Calculated properties

Crystal	Space group	Theory	Result	experiment
α-(O2)AuF6	-	r2SCAN+rVV10	O local moment 0.29 μ_B	-
AuGa5	C2/m	r²SCAN	average partial charge on gold by Bader partitioning -1.06 e; average partial charge on gallium by Bader partitioning 0.21 e	-
Nb2Pd4Au3	C2/m, No. 12	r²SCAN	Nb 4d contribution to N(E_F) in states per eV per Nb atom 0.82; Pd 4d contribution to N(E_F) in states per eV per Pd atom 0.16; Au 5d contribution to N(E_F) in states per eV per Au atom 0.093	-
ScPtAg2	I4/mmm, No. 139	r²SCAN	volume-normalized absorption cross section of a small nanosphere in water (400–700 nm) 12 μm²/μm³; volume-normalized absorption cross section of a small nanosphere in water (700–1350 nm) 6.0 μm²/μm³	-
Y6AsTe3Se2	C2/m	r2SCAN+rVV10	second-order elastic constant C46 25.6 GPa	-
Nb3ICl7	P3m1, No. 156	r2SCAN+rVV10	principal component of the electric field gradient at the niobium site 3.32 ×10²¹ V/m²; EFG asymmetry parameter η at the Nb site 0.74; magnitude of the Nb quadrupole coupling constant 25.7 MHz; highest NQR transition frequency for Nb 4.08 MHz; principal component of the electric field gradient at the iodine site 17.7 ×10²¹ V/m²; EFG asymmetry parameter η at the I site 0.00	-
HfCoCuSn	F-43m	r²SCAN	Sn 5s electron count per atom (filled states) 1.3; Sn 5s-band center vs. VBM (occupied states) -8.97 eV; Sn 5p electron count per atom (filled states) 3.2; Sn 5p-band center vs. VBM (occupied states) -4.12 eV	-
C7H13Br3OTe	P-1, No. 2	r2SCAN+rVV10	energy above the convex hull 144 meV/atom; E_coh 3.96 eV atom⁻¹; theoretical density 2.62 g/cm3; formation enthalpy with spin-orbit coupling -0.190 eV atom⁻¹	-
Mg2Pb	Pnma	r²SCAN	plasma frequency ω_p 3.46 eV; rms electron group velocity at E_F 7.02 ×10⁵ m/s; resistivity–mean free path product (ρλ) 30.2 ×10⁻¹⁶ Ω m²; minimum plasma frequency 3.03 eV; maximum Drude plasma frequency 3.77 eV; resistivity–mean free path product along the best axis 25.9 ×10⁻¹⁶ Ω m²	-
Y2SnSe4	Cmcm	r2SCAN+rVV10	principal component of the electric field gradient at the yttrium site -1.69 ×10²¹ V/m²; EFG asymmetry parameter η at the Y site 0.61; principal component of the electric field gradient at the tin site 18.7 ×10²¹ V/m²; EFG asymmetry parameter η at the Sn site 0.10	-
SrYRh6B4	Pmmm, No. 47	r²SCAN	Y local moment 0.12 μ_B	-
HfTa5C5	C2/m, No. 12	r²SCAN	interband part of Im ε(ω) at a photon energy of 3 eV 13; interband part of Im ε(ω) at a photon energy of 5 eV 11	-
NaCaBr2Cl	Cmcm	r2SCAN+rVV10	nearest-neighbour bond length d(Ca–Cl) 2.74 Å; nearest-neighbour bond length d(Na–Cl) 2.81 Å; nearest-neighbour bond length d(Ca–Br) 2.87 Å	-
CaLaIr	Pnma	r²SCAN	D(E_F) with spin-orbit interaction 0.38 per eV per atom; cohesive energy with SOC 4.63 eV atom⁻¹	-
BaIr8P4	I4/m, No. 87	r²SCAN	second-order elastic constant C16 31.5 GPa	-
beta-Cu2HgI4	I-42m	r2SCAN+rVV10 shifted to the HSE06 gap	n(0) 2.43; high-frequency dielectric constant ε_∞ 5.89; real refractive index (589 nm) 2.75; long-wavelength birefringence 0.008; double refraction for 589 nm light 0.002; E_onset (direct absorption, α = 1/μm) 1.79 eV	Cu2HgI4 (I-42m): refractive index 2.168 (film, at 1064 nm)
La4Cd3Tl	R-3m, No. 166	r²SCAN	Tl 6s electron count per atom (filled states) 1.4; barycentre of the filled part of the Tl 6s band referenced to the Fermi energy -6.65 eV; Tl 6p electron count per atom (filled states) 2.3; barycentre of the filled part of the Tl 6p band referenced to the Fermi energy -1.29 eV	-
ScFePt6	P4/mmm, No. 123	r²SCAN	average atomic basin volume of scandium from Bader analysis 9.0 Å³; average atomic basin volume of iron from Bader analysis 9.6 Å³; average atomic basin volume of platinum from Bader analysis 17.2 Å³	-
Pt7Ge	Fm-3m, No. 225	r²SCAN	L* (CIELAB colour) 84; CIELAB a* (+ red, − green) 0.00; CIELAB b* (+ yellow, − blue) 1; C* value in CIELAB color space 1	-
TaVIr2	P4/mmm	r²SCAN	resistivity–mean free path product along the worst axis 23.8 ×10⁻¹⁶ Ω m²	-
BaIn2Ga	Amm2, No. 38	r²SCAN	nearest-neighbour spacing d(Ga–Ga) 2.77 Å; nearest-neighbour bond length d(In–Ga) 2.88 Å; nearest-neighbour spacing d(In–In) 3.00 Å; nearest-neighbour bond length d(Ba–In) 3.40 Å; nearest-neighbour bond length d(Ba–Ga) 3.48 Å	-
Ca3Pd4Al7	C2/m, No. 12	r²SCAN	Ca 3d contribution to N(E_F) in states per eV per Ca atom 0.29; Pd 4d contribution to N(E_F) in states per eV per Pd atom 0.16; Al 3p contribution to N(E_F) in states per eV per Al atom 0.37	-
ScTiSi2	Amm2, No. 38	r²SCAN	second-order elastic constant C44 67.5 GPa; second-order elastic constant C55 56.9 GPa; second-order elastic constant C66 140 GPa	-
MnNpBr5	C2/c	r2SCAN+U	Mn local moment 4.45 μ_B; Np local moment 3.80 μ_B	-